Calculated properties

Calculations on CuBSe2 (space group P-4m2) with DFT-r2SCAN yield a net magnetic moment of 0.00 μB/atom. Calculations on perovskite GdTiO3 with r²SCAN+U yield a net magnetic moment of 1.20 μB/atom. In experiments on it, the saturation moment per atom is 1.2 μB (single crystal, magnetometry). Calculations on SrCa2Pt2Zn2P4 (space group P-3m1) with DFT-r2SCAN yield a net magnetic moment of 0.00 μB/atom. With r²SCAN+rVV10, we obtain for BaY2Te3 (space group P-3m1) a net magnetic moment of 0.00 μB/atom.